{"compound": "tetragonal Ru2Ge3", "system": "biaxially strained by -0.75% in the (001) plane", "method": "r²SCAN", "volume [Å³ per atom]": 15, "experimental value": "unstrained Ru2Ge3 (P-4c2): volume 14.76 Å³/atom (diffraction)"}
{"compound": "AlB5N3As3", "space_group": "Cm", "method": "GGA-PBEsol", "lattice constant a [Å]": 5.333, "lattice constant b [Å]": 9.212, "lattice constant c [Å]": 5.367, "density [g/cm³]": 4.632, "mean distance to the nearest neighbour [Å]": 1.726, "β of the conventional cell [°]": 109.0}
{"compound": "BaPbRu2O6", "space_group": "I-42m", "method": "LAK", "net moment [μB per atom]": 0.4}
{"compound": "Zr4Al2CN", "space_group": "P312", "method": "PET-OMat-S (machine-learned potential)", "energy of formation [eV per atom]": -0.9}
{"compound": "TiSeTe", "system": "2D sheet", "method": "GGA-PBEsol", "density of states within about 0.2 eV of the Fermi level [states/eV per atom]": 0.446, "mean in-plane Young's modulus of the sheet [N/m]": 49.80}
{"compound": "PbCdTe2", "space_group": "C2/m", "method": "GGA-PBE", "shear modulus (Hill average) [GPa]": 22.70, "Young's modulus (Hill average) [GPa]": 58.44}
{"compound": "Pd5CoSn2", "space_group": "Pmm2", "system": "2.5 GPa", "method": "GGA-PBE", "density of states at the Fermi level [states/eV per atom]": 0.573, "spin polarisation near the Fermi level [%]": -34.46, "largest spin moment on one atom [μB]": 1.683}
{"compound": "Bi3Te2Se", "space_group": "P3m1", "method": "GFN1-xTB (tight binding)", "volume [Å³ per atom]": 30}
{"compound": "Ga2Al2GeO8", "space_group": "Cm", "system": "uniaxial [001] strain of -2%", "method": "GGA-PBEsol", "lattice constant a [Å]": 11.96, "lattice constant b [Å]": 2.980, "lattice constant c [Å]": 9.111, "density [g/cm³]": 4.848, "mean distance to the nearest neighbour [Å]": 1.825, "shortest distance from O to its first shell of neighbours [Å]": 1.765}
{"compound": "ScInAlN3", "space_group": "Cm", "system": "biaxially strained by -2.4% in the (001) plane", "method": "GGA-PBEsol", "lattice constant a [Å]": 17.36, "lattice constant b [Å]": 3.292, "lattice constant c [Å]": 5.416, "density [g/cm³]": 4.910, "mean distance to the nearest neighbour [Å]": 1.982, "shortest distance from N to its first shell of neighbours [Å]": 1.881}
{"compound": "ErNi4Ag", "space_group": "F-43m", "method": "r²SCAN", "remark": "doubtful: it includes the strain energy of another functional's geometry", "energy of formation [eV per atom]": -0.3}
{"compound": "VW2N3", "space_group": "R32", "system": "ordered R32 structure with 42% unlike-atom pairs", "method": "DFT-LDA", "density of states within about 0.4 eV of the Fermi level [states/eV per atom]": 0.478, "energy relative to the R32 order with 67% unlike pairs [meV/atom]": 18.00}
{"compound": "Ti3Nb3Al2C4", "space_group": "P-3m1", "system": "-3% biaxial strain in the (10-10) plane", "method": "GGA-PBE", "lattice constant c [Å]": 18.35, "density [g/cm³]": 5.770, "mean distance to the nearest neighbour [Å]": 2.229, "shortest distance from Nb to its first shell of neighbours [Å]": 2.140, "longest distance from Nb to its first shell of neighbours [Å]": 2.231, "strain normal to the (10-10) plane [%]": 1.608}
{"compound": "defect pyrochlore CsW2O6", "system": "biaxially strained by -1.5% in the (001) plane", "method": "GGA-PBEsol", "density [g/cm³]": 7.296, "mean distance to the nearest neighbour [Å]": 2.063, "shortest distance from O to its first shell of neighbours [Å]": 1.914, "longest distance from O to its first shell of neighbours [Å]": 1.929, "strain normal to the (001) plane [%]": 1.060}
{"compound": "NaAlTe2", "space_group": "I4/mcm", "system": "1 GPa", "method": "r²SCAN", "lattice constant a [Å]": 8.160, "lattice constant c [Å]": 6.804, "density [g/cm³]": 4.474, "mean distance to the nearest neighbour [Å]": 2.826, "mean distance from the Al site to its 4 nearest neighbours [Å]": 2.634, "experimental value": "NaAlTe2 (I4/mcm) at ambient pressure: a = 8.31 Å"}
{"compound": "spinel CdIn2O4", "system": "biaxially strained by -0.75% in the (001) plane", "method": "PET-MAD-S 1.6 (machine-learned potential)", "volume [Å³ per atom]": 14, "experimental value": "unstrained CdIn2O4 (Fd-3m): volume 13.75 Å³/atom (diffraction)"}
{"compound": "vacancy-ordered double perovskite Rb2PtI6", "method": "WC", "calculated smallest direct gap [eV]": 0.380, "experimental value": "band gap 1.33 eV (powder)"}
{"compound": "tistarite (Ti2O3)", "system": "uniaxial [11-20] strain of +0.5%", "method": "DFT-LDA", "calculated band gap [eV]": 0.0, "experimental value": "unstrained Ti2O3 (corundum, R-3c): band gap 0.2 eV (optical conductivity)"}
{"compound": "B1 MgO", "system": "1.5 GPa", "method": "GGA-PBE", "volume [Å³ per atom]": 10, "experimental value": "MgO (Fm-3m) at ambient pressure: volume 9.34 Å³/atom (diffraction)"}
{"compound": "InAlAsSb", "space_group": "Pmm2", "system": "2 GPa", "method": "GGA-PBEsol", "volume [Å³ per atom]": 22}
{"compound": "HfWCSi", "space_group": "R3m", "system": "biaxially strained by +1.6% in the (0001) plane", "method": "r²SCAN", "density of states within about 0.2 eV of the Fermi level [states/eV per atom]": 0.172, "mean Fermi velocity [10⁵ m/s]": 3.458, "energy relative to the unstrained cell [meV/atom]": 5.871, "mean in-plane stress, positive in tension [GPa]": 4.461}
{"compound": "TaNbO5", "space_group": "Pm", "method": "GGA-PBEsol", "remark": "doubtful", "hole mass (harmonic mean over directions) [m_e]": 2.107}
{"compound": "YSc2In3N6", "space_group": "Cm", "system": "(001) biaxial strain, ε_∥ = +2.4%, ε_⊥ = 0", "method": "GGA-PBE", "energy relative to the unstrained cell [meV/atom]": 16.48, "mean in-plane stress, positive in tension [GPa]": 8.010}
{"compound": "Ba3ZrRu2O9", "space_group": "P-3m1", "method": "MACE-MPA-0 (machine-learned potential)", "shear modulus (Hill average) [GPa]": 69.65, "Young's modulus (Hill average) [GPa]": 181.9, "elastic constant C11 [GPa]": 250.8, "elastic constant C12 [GPa]": 110.1, "elastic constant C13 [GPa]": 107.0, "elastic constant C33 [GPa]": 256.6}
{"compound": "GaSb", "space_group": "P4/mmm", "system": "at 3 GPa", "method": "GGA-PBE", "volume [Å³ per atom]": 23}
{"compound": "Pd3Ir", "space_group": "C2/c", "method": "PET-OMat-S (machine-learned potential)", "lowest optical phonon at the zone centre (negative if imaginary) [cm⁻¹]": 99.28}
{"compound": "brookite TiO2", "system": "uniaxial [001] strain of -1%", "method": "HSE", "calculated smallest direct gap [eV]": 3.776, "experimental value": "unstrained TiO2 (brookite, Pbca): band gap 3.23 eV"}
{"compound": "InGa2Al3P6", "space_group": "Pm", "system": "(010) biaxial strain, ε_∥ = +1.5%, ε_⊥ = 0", "method": "GGA-PBE", "remark": "doubtful", "mean electron mass [electron masses]": 0.42}
{"compound": "L12 PtAu3", "system": "uniaxial [111] strain of -0.5%", "method": "RPBE", "remark": "doubtful: the k-mesh, or the interpolation on it, may be too coarse", "density of states within about 0.2 eV of the Fermi level [states/eV per atom]": 0.467, "mean Fermi velocity [10⁵ m/s]": 6.789}
{"compound": "K4PbCTe", "space_group": "R3m", "method": "r²SCAN", "calculated smallest direct gap [eV]": 1.107}
{"compound": "CaF2-type CoSi2", "method": "PET-OMAD-S (machine-learned potential)", "remark": "without LO-TO splitting", "top optical phonon [cm⁻¹]": 340}
{"compound": "Ca2PdO2Cl2", "space_group": "I4/mmm", "system": "keeping the Ca2CuO2Cl2 lattice", "method": "GGA-PBE", "remark": "doubtful", "density of states within about 0.2 eV of the Fermi level [states/eV per atom]": 0.240}